Simulation summary

Q: What does GFN1-xTB (tight binding) give for hcp ruthenium ((10$\bar{1}$0) in-plane biaxial strain of -1.5%)?
A: The mean atomic volume is 13.8 A^3/atom.
In the lab, unstrained Ru (P63/mmc) shows a volume of 13.57 Å³/atom (diffraction).

Q: What does SevenNet-0 (machine-learned potential) give for CaAl$_{2}$Si$_{2}$ (P$\bar{3}$m1) ((0001) in-plane biaxial strain of +1%)?
A: The minimum optical phonon frequency ω$_{min}$ at the Γ point (imaginary modes negative) is 85.72 cm-1.